IrNi5Cu2Al8 [Cmmm], +2% biaxial strain in the (001) plane by PBEsol → volume 13 Å^3/atom
wurtzite InSb [P63mc], +3% biaxial strain in the (11-20) plane by PBE → strain perpendicular to the (11-20) plane -1.793 %
orthorhombic HfO4Sn [Pmma, #51], -3% biaxial strain in the (100) plane by r2SCAN+D3(BJ)-ATM → volume 19 Å^3/atom
rhombohedral Bi2MgO6Ti [R3, #146], +1.6% biaxial strain in the (0001) plane by RPBE → electron effective mass m* 0.93 m_e
rhombohedral PtRh [R-3m, #166], +1.6% biaxial strain in the (0001) plane by PBEsol (remark: doubtful) → strain energy per atom 10.39 meV/atom
BAl2As2Sb [Cm] by LAK → electron effective mass m* 0.27 m_e
tetragonal Al2Ga [I4/mmm, #139], at 2.5 GPa by PET-OMAD-S (machine-learned potential) (remark: without LO-TO splitting) → maximum zone-center phonon frequency (no LO-TO splitting) 299 cm-1
monoclinic tungsten diphosphide, +2.25% shear strain between [010] and [001] by PBE → electronic density of states near the Fermi level (within about 0.2 eV) 0.302 states/eV per atom, strain energy per atom 1.821 meV/atom, stress in shear 1.762 GPa
KGeI3 [R3m], on the lattice of TlGeI3 by HSE06@PBE → calculated VBM–CBM gap 1.4 eV
orthorhombic FeNbO4 (iron(III) niobate) [Cmmm, #65] by MACE-MPA-0 (machine-learned potential) (remark: not the ground state) → lowest Γ-point phonon frequency excluding acoustic modes (imaginary reported as negative) -105.0 cm-1
monoclinic Co2O8TeW [P2, #3] by SevenNet-l3i5 (machine-learned potential) → lowest Γ-point phonon frequency excluding acoustic modes (imaginary reported as negative) 105.8 cm-1
monoclinic CoMnS2Te2 [Pm, #6] by PBE → net spin moment 0.3 Bohr magnetons per atom
monoclinic GaN2Y [Cm, #8] by PBEsol → calculated density 5.459 g/cc, avg. NN distance rNN 2.034 Å, cell length a 12.20 Å, unit-cell edge length b 3.490 Å, c 8.069 Å, ∠(a, c) of the conventional cell 97.40 deg
Heusler AlFe2V by PBEsol (remark: doubtful) → electronic density of states near the Fermi level (within about 0.2 eV) 0.094 states/eV per atom
GeSi4C5 [P3m1], +1% biaxial strain in the (0001) plane, other dimensions held by GFN1-xTB (tight binding) → direction-averaged hole mass mh (harmonic mean) 0.968 m_e, strain energy per atom 3.546 meV/atom, avg. in-plane stress (+ = tension) 4.843 GPa
trigonal ordered Cd0.5Zn0.5Te [P3m1, #156], -1.5% uniaxial strain along [11-20] by PBEsol (remark: without LO-TO splitting) → maximum zone-center phonon frequency (no LO-TO splitting) 177 cm-1
Ni [Fm-3m] by revPBE → DOS at the Fermi level 1.689 states/eV per atom, ⟨vF⟩ 2.922 10⁵ m/s, spin polarization near the Fermi level -78.54 %, G_VRH 92.22 GPa, Hill-averaged Young's modulus 237.8 GPa, elastic constant C11 264.4 GPa; vs experiment: shear modulus = 80 GPa, Young's modulus = 207 GPa, C11 = 261 GPa
rhombohedral GeLi2MoO6 [R-3, #148], at 8 GPa by LDA → calculated VBM–CBM gap 2.6 eV
galena (lead(II) sulfide) by WC → volume 26 Å^3/atom; vs experiment: volume = 25.91 Å³/atom (150 K, diffraction)
rhombohedral MnGeO3 (manganese metagermanate) [R3c, #161] by r²SCAN (remark: not the ground state) → net spin moment 1.0 Bohr magnetons per atom
PbSrRu2O6 [Fm-3m] by LAK → electronic density of states near the Fermi level (within about 0.2 eV) 0.271 states/eV per atom, spin polarization near the Fermi level -66.96 %, largest single-site spin moment (m_max) 1.423 Bohr magnetons
trigonal ordered Ga0.5Al0.5Sb [P3m1, #156] by r²SCAN → calculated density 4.837 g/cc, avg. NN distance rNN 2.664 Å, cell length a 4.340 Å, c 21.48 Å, mean distance between the antimony site and the 4 closest atoms 2.667 Å
tetragonal AgCdHf2 [P4mm, #99], +3% biaxial strain in the (001) plane, other dimensions held by PBEsol → calculated VBM–CBM gap 0.0 eV
tetragonal N2VW [P4/mmm, #123] by PBE → volume 10 Å^3/atom
tetragonal CuW [P4/nmm, #129] by LDA (VWN) → electronic density of states near the Fermi level (within about 0.2 eV) 0.558 states/eV per atom, ⟨vF⟩ 4.160 10⁵ m/s
tetragonal Ca2FeO6Ti [P4/mmm, #123] by PBEsol → compression modulus 182 GPa
Hf5WCN5 [P3m1], at 8 GPa by MACE-MPA-0 (machine-learned potential) → volume 11 Å^3/atom
tetragonal FeNi [P4/mmm, #123], on the lattice of FePt by PBEsol → net spin moment 1.8 Bohr magnetons per atom; vs experiment: unstrained FeNi (alloy, Fm-3m): saturation moment per atom = 1.64 μB (magnetic induction)
cubic Al3N4Ti [P-43m, #215] by rVV10 → net spin moment 0.1 Bohr magnetons per atom
trigonal ordered PtS0.25Se1.25Te0.5 [P3m1, #156] by PBE+D3(BJ) → cell length a 3.826 Å, c 19.25 Å, calculated density 9.948 g/cc, avg. NN distance rNN 2.551 Å
NiCu [Cmmm] by WC → volume 11 Å^3/atom
2H-tungsten diselenide, +3.6% biaxial strain in the (0001) plane, other dimensions held by GW (G0W0 from PBE) → calculated VBM–CBM gap 1.1 eV; vs experiment: unstrained WSe2 (2H, P63/mmc): band gap = 1.2 eV (bulk, indirect)